First-principles data

Task: estimate the rSCAN result for barium lead zirconium oxide (BaPbZr2O6) (space group Pmm2, #25) ((001) in-plane biaxial strain of -1.5%).
Answer: theoretical minimum direct energy gap 4.288 eV

Task: estimate the DFT (PBEsol) result for titanium oxide (TiO2) (space group P3_221, #154) (at the lattice parameters of SnO2).
Answer: hole eff. mass (directional harmonic avg.) 2.017 m₀
In the lab, unstrained TiO2 (anatase, I41/amd) shows a hole mass of 0.8 m_e (298 K).

Q: What does DFT (LDA) give for calcium scandium tantalum oxide (Ca2ScTaO6) (space group P4/mmm, #123)?
A: The hole eff. mass (directional harmonic avg.) is 0.701 m₀.

Task: estimate the DFT (r2SCAN) result for SnSi5C6 (space group R3) (-0.75% uniaxial strain along [1-100]).
Answer: theoretical energy gap 2.7 eV

Q: What does PBE+D3(BJ) give for ordered W0.75Mo0.25S2 (space group Imm2, #44) ((010) in-plane biaxial strain of -2%)?
A: The cell volume per atom is 17 Å3/atom.

Q: What does PW91 give for YNbO4 (space group P-4m2)?
A: The theoretical minimum direct energy gap is 2.118 eV.
In the lab, YNbO4 (monoclinic fergusonite, C2/c) shows a band gap of 4.56 eV (powder, 300 K, diffuse reflectance).

Q: What does DFT (PBE) give for tantalum silicide (TaSi2) (space group Fddd, #70)?
A: The lowest optical-branch frequency at the BZ center (negative for an imaginary mode) is 139.9 cm⁻¹.

Q: What does DFT (PBE) give for ordered Ga0.5Al1.5O3 (space group R32, #155) (remark: doubtful: it includes the strain energy of another functional's geometry)?
A: The energy relative to the R3 ordering is 0.519 meV atom⁻¹.

Q: What does SevenNet-l3i5 (machine-learned potential) give for strontium magnesium niobium oxide (Sr3MgNb2O9) (space group P-3m1, #164) (at the lattice parameters of Ba3MgNb2O9) (remark: without LO-TO splitting)?
A: The highest phonon wavenumber at q = 0 (without LO–TO splitting) is 764 cm⁻¹.

Q: What does DFT (PBEsol) give for Sc4Ir7Co intermetallic (space group C2/m, #12) (ε_[001] = +2.4%, uniaxial)?
A: The distance from Sc to its farthest first-shell neighbor is 3.206 Å and the average strain perpendicular to the loading direction is -0.647 %.

Q: What does DFT (LDA) give for B2NP (space group P-6m2, #187) (at 1.5 GPa)?
A: The theoretical energy gap is 0.3 eV.

Task: estimate the DFT (r2SCAN) result for delafossite CuYO2 (space group R-3m, #166).
Answer: cell volume per atom 15 Å3/atom